## Mo1 Rb4 S4 (space group P4̄3m, cubic)
SevenNet-l3i5 (machine-learned potential) results
longitudinal speed of sound in a polycrystal: 2.050 km/s
transverse speed of sound in a polycrystal: 1.036 km/s
elastic Debye temperature: 105.7 K

## platinum (Pt)
CHGNet 0.3.0 (machine-learned potential) results
longitudinal speed of sound in a polycrystal: 3.640 km/s
transverse speed of sound in a polycrystal: 1.153 km/s
elastic Debye temperature: 156.1 K
experimental value: longitudinal speed of sound 3.96 km/s (298 K), transverse speed of sound 1690 m/s, or 1.69 km/s (fcc), Debye temperature 230 K (fcc)

## Al1 Co2 Ta1 (space group P4/mmm, tetragonal), same cell size and shape as Ti₂TaAl
DFT (PBEsol) results
longitudinal speed of sound in a polycrystal: 3.501 km/s
transverse speed of sound in a polycrystal: 2.179 km/s
elastic Debye temperature: 281.1 K

## Fe1 Ge1 Ru1 Zr1 (space group F4̄3m, cubic)
vdW-DF-C09 results
longitudinal speed of sound in a polycrystal: 5.705 km/s
transverse speed of sound in a polycrystal: 2.913 km/s
elastic Debye temperature: 399.9 K